Calculated properties

Within DFT-PBEsol, Ni3AlGe2 (P4/mmm) (at 2.5 GPa) is found to have a volume of 12.0 Å³ per atom. rutile WO2 (P42/mnm) (-0.5% biaxial strain in the (100) plane) was studied in DFT-PBEsol, where its volume equals 10.9 Å³ per atom. As measured, unstrained WO2 (P21/c) has a volume of 11.09 Å³/atom (diffraction). Within DFT (LDA), Cs2MgPb (#63) is found to have a volume of 43.7 Å³ per atom. Ge4MnNi3Sc2 (#115) was studied in DFT-PBEsol, where its volume equals 14.7 Å³ per atom. Within DFT-PBEsol, In3Rh2Ru (#139) (+1.5% equibiaxial strain in (001)) is found to have a volume of 16.4 Å³ per atom. Within DFT-r2SCAN, Al4C5Zr2 (#166) (uniaxially strained by +1% along [1-100]) is found to have a volume of 12.1 Å³ per atom. Measurements on unstrained Al4C5Zr2 (R3m) find a volume of 11.86 Å³/atom (diffraction). Within DFT-PBEsol, Au2InSb (#123) (uniaxially strained by -0.5% along [100]) is found to have a volume of 22.4 Å³ per atom. Ga5RhU (#123) was studied in DFT-PBEsol, where its volume equals 17.3 Å³ per atom. Within DFT (LDA), Cu5PdV2 (#115) is found to have a volume of 11.8 Å³ per atom. zirconium pentatelluride (#63) (uniaxially strained by +0.75% along [001]) was studied in r²SCAN+D3(BJ), where its volume equals 33.9 Å³ per atom. Be5Hg3S7Se (#156) was studied in DFT-HSE06, where its volume equals 18.5 Å³ per atom. Within MACE-MPA-0 (machine-learned potential), delafossite O2PdRh (uniaxially strained by -2.4% along [0001]) is found to have a volume of 12.5 Å³ per atom. FeGa3Ge2Sc3 (#189) was studied in DFT-PBEsol, where its volume equals 16.6 Å³ per atom. Within DFT-PBEsol, Ag3AsS4 (Pmn21) (-1% biaxial strain in the (100) plane) is found to have a volume of 21.6 Å³ per atom. Measurements on unstrained Ag3AsS4 (Pmn21) find a volume of 22.33 Å³/atom (diffraction). Mg5ZnSe3Te3 (P3m1) was studied in DFT-PBEsol, where its volume equals 28.8 Å³ per atom. Pd3Pt3Y2 (#47) was studied in rMS-RPBEl, where its volume equals 17.1 Å³ per atom. Cu2LaMg (#225) was studied in PET-OMat-S (machine-learned potential), where its volume equals 20.4 Å³ per atom. Within DFT-r2SCAN, AsCd2Sb3Sn2 (#5) (-1.5% equibiaxial strain in (100)) is found to have a volume of 32.9 Å³ per atom. Within DFT-PBEsol, CaNb2O6 (Pbcn) is found to have a volume of 12.4 Å³ per atom. Measurements on it find a volume of 12.41 Å³/atom (diffraction). GeSi5 (P3m1) (-2.4% uniaxial strain along [11-20]) was studied in DFT (LDA), where its volume equals 19.8 Å³ per atom. Within SevenNet-l3i5 (machine-learned potential), SbB4N5 (I-4) is found to have a volume of 7.5 Å³ per atom. CuGa2S2Sb (#119) was studied in DFT-PBEsol, where its volume equals 21.6 Å³ per atom. AlAu10InMn2 (#139) (spin-unpolarized) was studied in DFT-r2SCAN, where its volume equals 17.9 Å³ per atom. Within DFT-PBEsol, Hg3S2Te3Zn2 (#44) (at 6 GPa) is found to have a volume of 21.2 Å³ per atom. Within HSE06+D3(BJ), C8H6O4 (#2) (at 2 GPa) is found to have a volume of 8.5 Å³ per atom. As measured, C8H6O4 (P-1) at ambient pressure has a volume of 9.85 Å³/atom (298 K, diffraction). Within DFT-r2SCAN, NbTaW6 (#65) is found to have a volume of 16.3 Å³ per atom. W2Zr (#227) was studied in DFT-PBEsol, where its volume equals 18.2 Å³ per atom. Experiment gives it a volume of 18.36 Å³/atom (diffraction). Within DFT-r2SCAN, C4NbTa3 (#42) is found to have a volume of 11.5 Å³ per atom. Within DFT-r2SCAN, La2O6SnSr (#146) (+1% equibiaxial strain in (0001)) is found to have a volume of 15.9 Å³ per atom. LaRuPtSi2 (P4/nmm) was studied in DFT-r2SCAN, where its volume equals 17.9 Å³ per atom. LiPdPt4Sb (#123) was studied in TM, where its volume equals 16.1 Å³ per atom. Within PBEsol+D3, AgBaPS4 (#82) (remark: doubtful: it relaxed to a cell whose proportions differ from the given one's by over 8%) is found to have a volume of 27.3 Å³ per atom.